PBEsol gives rhombohedral Pb5 S1 Se4 [R3m] (remark: without LO-TO splitting) a highest zone-center phonon of 233 cm-1. HSE06 gives MgZnIn [F-43m] (on the lattice of MgAuIn) (remark: without LO-TO splitting) a highest zone-center phonon of 193 cm-1. r²SCAN predicts that triclinic Mg1 P1 Sb3 Si2 Zn1 [P1] (+0.8% uniaxial strain along [001]) (remark: without LO-TO splitting) has a highest zone-center phonon of 422 cm-1. PET-OMat-S (machine-learned potential) gives rhombohedral Au3 Si1 Sr2 [R-3m] (remark: without LO-TO splitting) a highest zone-center phonon of 173 cm-1. r²SCAN gives orthorhombic tridymite (SiO2) [C2221] (remark: without LO-TO splitting) a highest zone-center phonon of 1259 cm-1. When SiO2 (P42/mnm) is measured, the highest zone-centre phonon is 966.2 cm⁻¹ (Raman). r²SCAN predicts that hexagonal Cr3 N1 [P6322] (-4.5% biaxial strain in the (0001) plane, other dimensions held) (remark: without LO-TO splitting) has a highest zone-center phonon of 793 cm-1. PBEsol gives tetragonal Al1 Ti1 W2 [P42/mmc] (remark: without LO-TO splitting) a highest zone-center phonon of 350 cm-1. PBEsol predicts that orthorhombic Mn1 Mo2 Pt4 V1 [Cmmm] (on the lattice of Ta2MnVPt4) (remark: without LO-TO splitting) has a highest zone-center phonon of 237 cm-1.